Crystal & Space group & Case & Method & Result & expt. \\
\hline
beta-PbO & - & - & HSE06+D3 & volume 20.1 Å³/atom & volume = 19.22 Å³/atom (diffraction) \\
Sn$_{2}$Pb$_{4}$S$_{3}$Se$_{3}$ & P1 & Bi on the Sn site (next to 2 S and 4 Se), substituted fraction x = 1/4 & PBEsol & substitution energy 0.57 eV & - \\